First-principles data

1. orthorhombic CaMgN12 in F222, no. 22: DFT (PBEsol) total (electronic + ionic) dielectric constant 13.8
2. monoclinic Na2Pb2S3 in C2/m, no. 12: DFT (PBEsol) total (electronic + ionic) dielectric constant 39.7
3. triclinic Al2Si2S3O3 in P1, no. 1: r²SCAN+D4 total (electronic + ionic) dielectric constant 9.9
4. monoclinic Al5Ga3P4As4 in Cm, no. 8: r²SCAN+D4 (remark: doubtful) total (electronic + ionic) dielectric constant 12.2
5. rhombohedral CsRb2Au3As2 in R-3m, no. 166: DFT (PBEsol) (remark: doubtful) total (electronic + ionic) dielectric constant 13.7
6. cubic Fr2NiCl6 in Fm-3m, no. 225: DFT (PBEsol) (remark: doubtful) total (electronic + ionic) dielectric constant 6.0
7. rhombohedral NaTaO3 in R3c, no. 161: DFT (PBEsol) total (electronic + ionic) dielectric constant 135.3 [measured: NaTaO3 (Pnma): static permittivity = 113.8 (polycrystal, microwave measurement at 3.52 GHz)]
8. Ba2CP2Br2 in C2/m: DFT (PBEsol) total (electronic + ionic) dielectric constant 9.6